{"compound": "Li2SiO3", "space_group": "Cmc21", "method": "PBEsol", "cell parameter a [Å]": 9.386, "cell parameter along the b axis [Å]": 5.383, "experiment": "a = 9.394, b = 5.404, c = 4.649 Å (298 K, diffraction, on the paper's own axes)"}